Simulation summary

crystal	symmetry	case	functional	remark	result	observed
Ca4KAsO3	P-6m2, hexagonal	(10-10)-plane biaxial strain: -2%	DFT-PBEsol	-	hole mass (harmonic mean over directions) 2.151 m_e	-
ordered Ge0.5Si0.5O2	P-3m1, trigonal	external pressure of 4 GPa	DFT-PBE	-	lattice constant a 5.381 Å; lattice constant c 8.909 Å; density 2.449 g/cm³; mean distance to the nearest neighbour 1.645 Å; shortest distance from Si to its first shell of neighbours 1.604 Å; longest distance from Si to its first shell of neighbours 1.627 Å	-
ScTiN2	P3m1	-	DFT-PBE	-	density of states within about 0.4 eV of the Fermi level 0.272 states/eV per atom	-
TaW2Si6	Fmmm, orthorhombic	-	SevenNet-0 (machine-learned potential)	-	energy of formation -0.4 eV/atom	-
B2 RuZr	-	-	DFT-PBEsol	-	density of states within about 0.2 eV of the Fermi level 0.298 states/eV per atom; mean Fermi velocity 6.331 10⁵ m/s; melting point 2337 K	melting point = 2130 °C
MoSSe	P-6m2	+1% biaxial strain in the (0001) plane	DFT (LDA)	-	lowest optical phonon at the zone centre (negative if imaginary) 31.57 cm⁻¹	-
InAg3	P-6m2, hexagonal	-	DFT (LDA)	-	density of states within about 0.2 eV of the Fermi level 0.271 states/eV per atom; mean Fermi velocity 11.19 10⁵ m/s	-
Ta2Nb3CN4	I4/mmm	-	DFT-r2SCAN	doubtful: it includes the strain energy of another functional's geometry	energy of formation -1.0 eV/atom	-
CSi3	P3m1	-	DFT-PBEsol	-	lattice constant a 3.360 Å; lattice constant c 5.925 Å; density 2.759 g/cm³; mean distance to the nearest neighbour 2.021 Å; shortest distance from C to its first shell of neighbours 1.914 Å; longest distance from C to its first shell of neighbours 2.013 Å	-
NiAs-type aluminium arsenide	-	-	DFT-PBE	-	volume 19 Å³/atom	AlAs (F-43m): volume = 22.67 Å³/atom (diffraction)
TlInS2	R-3m	-	DFT-r2SCAN	-	mean electron mass 0.26 m_e	-
C54 titanium digermanide	Fddd, orthorhombic	-	DFT-PBEsol	-	density of states within about 0.2 eV of the Fermi level 0.360 states/eV per atom	-